Simulation summary

Within PBEsol, Rh₃Ni [Pmmm] is found to have a min. optical phonon freq. at Γ (imag. as negative) of 132.2 cm^-1.
Ti₂NbIn [P4/mmm] was studied in r²SCAN+SOC, where its V/N equals 18.3 Å^3/atom.
Within HSE12s, a (100)-oriented PdAu₂Sn₆ surface [C2/m] (15.1 Å film) (remark: doubtful: it includes the strain energy of another functional's geometry) is found to have a specific surface energy of 0.66 J m⁻².
GaAlNP [Pmc21] was studied in MACE-MPA-0 (machine-learned potential), where its θD from the mean sound velocity equals 452.9 K.
A (001)-oriented surface of cadmium diarsenide (CdAs₂) [P4₁2₁2] (10.3 Å film) was studied in r²SCAN+D3(BJ), where its specific surface energy equals 0.48 J m⁻².
Zr₂CuZn₆ [P-3m1] was studied in PBEsol, where its formation energy from the elements equals -0.23 eV atom⁻¹.
Within PBEsol, a (001)-oriented scheelite-type gadolinium vanadate surface (5.6 Å film) is found to have a mean nearest-neighbour (NN) spacing of 1.803 Å, a film thickness t from the outermost nuclear positions of 4.574 Å and a minimum interatomic distance of 1.683 Å.
Sr₂Ca₂Si₃GeN₄ [Pm] was studied in HSE06, where its N(E) within ~0.4 eV of EF equals 0.160 states/eV per atom.
Sr₃Cr₂O₈ [R-3m] was studied in r²SCAN, where its a equals 5.555 Å and its cell length c equals 20.18 Å. In the lab, it shows a = 5.572, c = 20.172 Å (trigonal R-3m, 300 K, powder XRD).
The (010) surface of Sr2SiO4 [Fddd] (7.6 Å film) was studied in HSE06, where its electron affinity χ equals 2.33 eV.
Within HSE06, HfAuN [R-3m] (remark: doubtful: it includes the strain energy of another functional's geometry) is found to have a formation energy from the elements of -1.10 eV atom⁻¹.
Within r²SCAN, a neutral Cu-on-Ti antisite in TiPtAuCu [I-4m2] (32-atom cell) is found to have an average nearest-neighbor outward relaxation at the defect site of -0.001 Å and a largest displacement magnitude among host-lattice atoms of 0.073 Å.